Computed values

compound	space group	system	theory	V/N [Å³ per atom]	experiment
Pm₄S₃	No. 166	-	r2SCAN+rVV10	25	-
CoAsTe	No. 14	-	r2SCAN	18	-
CsAlF₄	No. 88	-	r2SCAN	20	CsAlF4 (P-62m): volume 16.12 Å³/atom (diffraction)
lithium niobite (LiNbO₂)	-	-	r2SCANh	9	volume 9.66 Å³/atom (diffraction)
MnF₃	No. 149	-	r2SCAN+U	12	MnF3 (C2/c): volume 12.55 Å³/atom (diffraction)
La₃AcN₂Te₃	No. 8	-	r2SCANh	30	-
CaPt	No. 221	-	r2SCAN	21	-
Co₃Fe₂F₁₅	No. 2	-	r2SCAN+U	14	-
CsRbF2	P4/mmm	-	r2SCAN+rVV10	21	-
NSe2Cl3	P21/c	-	r2SCAN+D4	25	-
Cs₂InCrCl₆	No. 225	-	r2SCAN+U	30	-
Hf	P6/mmm	-	r2SCAN	22	Hf (P63/mmc): volume 22.35 Å³/atom (diffraction)
CsBeF₃	No. 62	-	HSE06	19	volume 18.54 Å³/atom (diffraction)
Sn₂GeTe₃	No. 164	-	r2SCAN+rVV10	30	-
Ba₃Sb₂B₂Se₈	No. 12	-	r2SCAN+rVV10	30	-
Cs₂Hg₃Te₄	No. 60	spin polarisation off	r2SCAN+rVV10	38	-